Computed values

crystal	symmetry	case	theory	result	measured
ZnSiN2	R3m	-	DFT (PBE)	harmonic mean of the directional hole effective masses 0.525 mₑ; polycrystalline shear modulus in the Voigt-Reuss-Hill approximation 90.24 GPa; Hill Young's modulus EH 229.6 GPa; stiffness matrix element C11 313.3 GPa; stiffness matrix element C12 109.8 GPa	-
InAs	Pa-3	(001) surface, 3.8 Å film	DFT (PBE)	E_vac − E_VBM 5.31 eV	InAs (F-43m): ionisation energy = 5.3 eV (photoemission threshold)
Nb3MoCo2	Fmm2	-	DFT (PBEsol)	a 4.882 Å; b-axis lattice constant 8.529 Å; c lattice constant 8.461 Å; mass density 9.286 g/cm3; mean nearest-neighbour distance 2.525 Å; shortest interatomic contact 2.441 Å	-
ZnPbCl6	-	nanosheet	DFT (PBEsol)	effective mass of electrons 1.43 mₑ	-
Fe2Co2Ni	C2/m	-	vdW-DF-C09	magnetization M 1.81 μ_B/atom	-
In3NP2	P3m1	(11-20) face, 5.9 Å thick layer	DFT (PBEsol)	surface energy γ 0.66 J m⁻²	-
SrAl2Si2	P-3m1	(11-20) face, 8.4 Å thick layer	DFT (PBEsol)	E_vac − E_VBM 3.67 eV	-
Ni2Ga3	P-3m1	(0001) face, 14.8 Å thick layer	DFT (PBE)	electronic density of states near the Fermi level (within about 0.2 eV) 0.280 states/eV per atom	-
ordered Ga0.5Al0.5Sb	Cm	(010) face, 8.2 Å thick layer	DFT (PBE)	surface energy γ 0.37 J m⁻²	-
BaGa3Au2	P-3m1	-	DFT (PBEsol)	E_f -0.46 eV/atom	-
GaTaO4	I-4m2	-	r2SCAN meta-GGA	calculated E_gap 2.96 eV	GaTaO4 (P2/c): band gap = 4.61 eV (powder, diffuse reflectance)
BP	I-4m2	point defect P_B^0, biaxially strained by +1.5% in the (001) plane, supercell of 32 atoms, boron-rich	MACE-MPA-0 (machine-learned potential)	formation energy E_f 2.71 eV	-